First-principles data

We ran PBEsol on ZnCd2Te3 [#36] (remark: doubtful) and found that its static dielectric constant is 11.4.
We ran PBEsol on La2TaNb3Ru6 [#107] and found that its mean density of states in a window of roughly ±0.4 eV centred on E_F is 0.668 states/eV per atom, its G_H is 58.07 GPa, its modulus of elasticity (Hill average) is 154.0 GPa, its maximum phonon frequency at Γ (simulation cell) is 249.4 cm⁻¹, its ν (Hill average) is 0.326 and its longitudinal acoustic velocity (polycrystalline average) is 4.600 km/s.
When PrFe2SiGe [#63] is calculated with PBEsol+SOC, the mean density of states in a window of roughly ±0.2 eV centred on E_F is 1.383 states/eV per atom, the highest spin moment of any atom is 1.782 μB and the largest absolute orbital contribution to an atom's magnetic moment is 1.276 μB.
When SrGa6 [#123] is calculated with LDA, the mean density of states in a window of roughly ±0.2 eV centred on E_F is 0.348 states/eV per atom.
When tetragonal lanthanum vanadate [#141] is calculated with PET-OMAD-S (machine-learned potential), the elastic constant C44 is 20.09 GPa, the maximum phonon frequency at Γ (simulation cell) is 842.2 cm⁻¹, the ν (Hill average) is 0.286, the longitudinal acoustic velocity (polycrystalline average) is 4.695 km/s, the polycrystalline transverse sound velocity is 2.570 km/s and the elastic-constant Debye temperature T_D is 342.5 K.
When Sc2PSb [#123] is calculated with RPA@r2SCAN (remark: doubtful: it includes the strain energy of another functional's geometry), the E_form is -1.20 eV atom⁻¹.
We ran r²SCAN on Re3S3SeTe2 [#8] and found that its magnetic moment is 0.11 Bohr magnetons per atom.
When InAl2P2As [#156] is calculated with r²SCAN (remark: without LO-TO splitting), the highest Γ-point phonon frequency is 425 cm⁻¹.
We ran PBEsol on Hf3Co4Zn [R-3m] (remark: without LO-TO splitting) and found that its highest Γ-point phonon frequency is 217 cm⁻¹.
We ran PET-OMAD-S+D3(BJ) (machine-learned potential) on inverse spinel magnesium gallate [#74] and found that its mean phonon thermal conductivity κ_ph at a temperature of 300 K is 29.08 W/m-K and its average κ_L at 300 K (isotopically pure) is 29.65 W/m-K. Experimentally, MgGa2O4 (spinel, Fd-3m) has a thermal conductivity of 16.26 W/(m K) (single crystal, 298 K).
When ZrSc2Pt3Pd3In3 [Imm2] is calculated with PBEsol (remark: doubtful: the cell and its end members may not have kept one structure), the excess enthalpy over a mechanical mixture of F-43m ScPtPdIn and F-43m ZrPtPdIn is -0.696 meV atom⁻¹.
When Sr2HfSnO6 [#12] is calculated with PBEsol, the static dielectric constant is 23.7.
When Ir4S3OCl4 [#156] is calculated with r2SCAN+rVV10, the E_form is -0.55 eV atom⁻¹.
When K2TaBiO6 [#225] is calculated with rev-vdW-DF2 (remark: without LO-TO splitting), the highest Γ-point phonon frequency is 811 cm⁻¹.
When chalcopyrite silver aluminium selenide [#122] (+2% strain applied along the [100] axis) is calculated with r²SCAN, the E(ε) − E(0) is 1.118 meV atom⁻¹ and the σ (uniaxial, tension positive) is 0.744 GPa.
We ran PBEsol on WTi2C3 [Cm] and found that its average volume per atom is 10.4 Å3/atom.
We ran r²SCAN on Ga6AlP3Sb4 [#160] (with the lattice vectors of Ga6AlP3As4) and found that its average distance from each atom to its closest neighbor is 2.379 Å and its mean Sb-site bond distance (CN = 4) is 2.482 Å.
We ran r²SCAN on In5AlAs6 [#115] (remark: without LO-TO splitting) and found that its highest Γ-point phonon frequency is 346 cm⁻¹.
We ran PBEsol on La3Zn2Ga [Cmmm] and found that its unit-cell parameter a is 5.226 Å, its b-axis length is 15.70 Å, its c-axis lattice parameter is 3.693 Å, its density is 6.764 g/cm³ and its average distance from each atom to its closest neighbor is 3.190 Å.
We ran r²SCAN on silicon disulfide [#58] (remark: without LO-TO splitting) and found that its highest Γ-point phonon frequency is 534 cm⁻¹. Experimentally, SiS2 (bulk chain structure of edge-sharing tetrahedra, Ibam) has a highest zone-centre phonon of 630 cm⁻¹ (Raman).
We ran r²SCAN on PbNbP2O8 [#12] and found that its mean Pb-site bond distance (CN = 6) is 2.648 Å.
When La2Rh4FeNiB2 [I4/mmm] is calculated with r²SCAN, the mean density of states in a window of roughly ±0.2 eV centred on E_F is 0.289 states/eV per atom, the spin polarization ratio near the Fermi energy is -58.10 % and the highest spin moment of any atom is 2.311 μB.
We ran HSE06 on MgZnO2 [#129] ((001) plane strained biaxially by -1%) and found that its calculated bandgap energy is 3.81 eV. When MgZnO2 (alloy, P63mc) is measured, the band gap is 4.5 eV (film).
When Sc3GaO6 [P-3m1] is calculated with HSE06, the calculated minimum direct band gap is 4.041 eV.